Calculations on an atomically thin sheet of orange HgI2 [I41/amd] (2L) with r2SCAN+rVV10 yield a valence band maximum below the vacuum level of 6.49 eV.

With r²SCAN, we obtain for a neutral Ga interstitial in Hf2GaN [P63/mmc] (32-atom cell) a maximum host-atom displacement of 0.895 angstrom.

Calculations on Ni2Rh4Ti2B [I4/mmm] with PET-OMat-S (machine-learned potential) yield a bulk modulus B of 213 GPa.

With HSE03, we obtain for a (110)-oriented surface of IrSc2Mg [P4/mmm] (8.8 Å thick film) (remark: doubtful: it includes the strain energy of another functional's geometry) a surface energy of 1.16 J m⁻².

Calculations on the point defect Sb_Mo (site 3 of 3) in Cr2Mo3W3N8 [P3m1] (16.7% Sb substitution) with MS-PBEl yield a density of states N(E) averaged over approximately E_F ± 0.4 eV of 0.450 states/eV per atom.

Calculations on a (010)-oriented surface of TiSc5As6 [C2/m] (17.0 Å thick film) with r²SCAN yield a density of states N(E) averaged over approximately E_F ± 0.2 eV of 0.255 states/eV per atom.

With HSE, we obtain for AlZr5HfAs2 [Amm2] a heat of formation of -0.83 eV per atom.

With r2SCAN+SOC, we obtain for a (10-10)-oriented surface of Al3PtMg3Ge2 [P-62m] (11.7 Å thick film) a WF of 3.90 eV.

Calculations on Ba4Li3AgHf2S10 [P1] with HSE yield a theoretical energy band gap of 1.71 eV.

Calculations on alpha-FeMoO4 [C2/m] with r²SCAN yield an a of 9.661 angstrom, a b lattice parameter of 8.843 angstrom and a c-axis length of 7.621 angstrom. Experiment gives FeMoO4 (C2/m) a = 10.29, b = 9.37, c = 7.1 Å (nanostructure, powder X-ray diffraction, on the paper's own axes).

Calculations on the point defect Al_Zn (site 2 of 2) in ZnMgO2 [C222] (substitution level 1/12) with r2SCAN+D3(BJ)-ATM yield a substitution energy E_sub of -2.44 eV.

Calculations on the point defect As_Ni in NiTi2 [Fd-3m] (substitution level 1/8) with r2SCAN+rVV10 yield a density of states N(E) averaged over approximately E_F ± 0.4 eV of 1.175 states/eV per atom.

With DFT-LDA, we obtain for ZnCd3SSe3 [P3m1] a theoretical largest energy gap near the Fermi level of 0.310 eV and a theoretical HOMO-LUMO gap of 0.310 eV.

Calculations on Ge substituting for P in H3Sn2PCO3Cl2 [P-1] (1 in 4) with r2SCAN+rVV10 yield a net spin magnetization integrated over the cell of 1.001 μ_B and a maximum site-projected spin moment of 0.338 μ_B.

Calculations on a (10-10)-oriented surface of AlZn3Sc2 [P63/mmc] (9.1 Å thick film) with rev-vdW-DF2 (remark: doubtful: it includes the strain energy of another functional's geometry) yield a surface energy of 1.48 J m⁻².

With PBEsol+DMFT, we obtain for Fe4Pt5 [I4/mmm] a largest local d moment surviving at long times in the paramagnet of 2.722 μ_B and a largest equal-time local magnetic moment of any d shell of 2.909 μ_B.